[LDA] O4RhTa in No. 109: computed energy band gap = 0.7 eV
[PBEsol] ordered Mg0.5Cd0.5S in No. 123, (110) face, 13.3 Å thick film (remark: doubtful: the gap is so narrow that the bands may be crossed or inverted): computed energy band gap = 0.1 eV
[HSE06] HfZrSe2S2, sheet: computed energy band gap = 1.2 eV
[HSE06@PBE] AgCl in P63mc: computed energy band gap = 2.6 eV [expt.: AgCl (Fm-3m): band gap = 3.25 eV (0 K, indirect)]
[PBEsol] wurtzite InN, (10-10) face, 9.2 Å thick film: computed energy band gap = 0.3 eV [expt.: bulk InN (P63mc): band gap = 0.7 eV (approximate)]
[HSE06] HfSeTe, two-dimensional crystal: computed energy band gap = 0.2 eV
[PBE] damiaoite (In2Pt), (111) face, 11.0 Å thick film: computed energy band gap = 0.0 eV
[B3LYP] GaInO3 in No. 8: computed energy band gap = 3.4 eV [expt.: GaInO3 (β-Ga2O3 type, C2/m): band gap = 3.3 eV (approximate)]
[PBEsol] diamond cubic Si, (111) face, 9.5 Å layer with hydrogen surface passivation: computed energy band gap = 1.0 eV [expt.: bulk Si (adamantine, Fd-3m): band gap = 1.12 eV (300 K)]
[r2SCAN] HfN6NbTa2Ti2 in No. 25: computed energy band gap = 0.0 eV
[PBE+D3(BJ)] ordered Cd0.5Hg0.5Te in No. 156, (11-20) face, 9.2 Å thick film: computed energy band gap = 1.5 eV
[HSE06@PBE] Cd2Te3Zn in No. 44: computed energy band gap = 1.6 eV
[optB88-vdW] CaP3 in No. 12: computed energy band gap = 0.0 eV
[PBEsol] α-Ge, (111) face, 13.3 Å layer with hydrogen surface passivation: computed energy band gap = 0.2 eV
[LDA] NbPSe in No. 71, (001) face, 18.6 Å thick film: computed energy band gap = 0.0 eV
[HSE06@PBE] AsGa6P3Sb2 in No. 5, (100) face, 18.4 Å thick film: computed energy band gap = 1.3 eV
[PBEsol] ordered CdSe0.5S0.5 in No. 115: computed energy band gap = 0.7 eV
[PBE+D3(BJ)] CuPt-ordered GaP0.5As0.5, (11-20) face, 3.9 Å thick film: computed energy band gap = 1.7 eV [expt.: bulk GaP0.5As0.5 (alloy, F-43m): band gap = 2.0 eV (300 K)]
[HSE06] La3YTa2Nb2O16 in C2: computed energy band gap = 5.3 eV
[PBEsol] MnSe2Zn in No. 156, (11-20) face, 4.0 Å thick film: computed energy band gap = 0.9 eV
[PBEsol] NbO14TaY6 in No. 12: computed energy band gap = 3.0 eV
[HSE06@PBE] HgSe in No. 154, (10-10) face, 8.7 Å thick film: computed energy band gap = 1.8 eV [expt.: bulk HgSe (F-43m): band gap = 0.0 eV (zero-gap material)]
[PBEsol] AgCaGaSb2 in No. 156: computed energy band gap = 0.0 eV
[HSE06@PBE] HgTe, (110) film, about 7 Å thick: computed energy band gap = 1.3 eV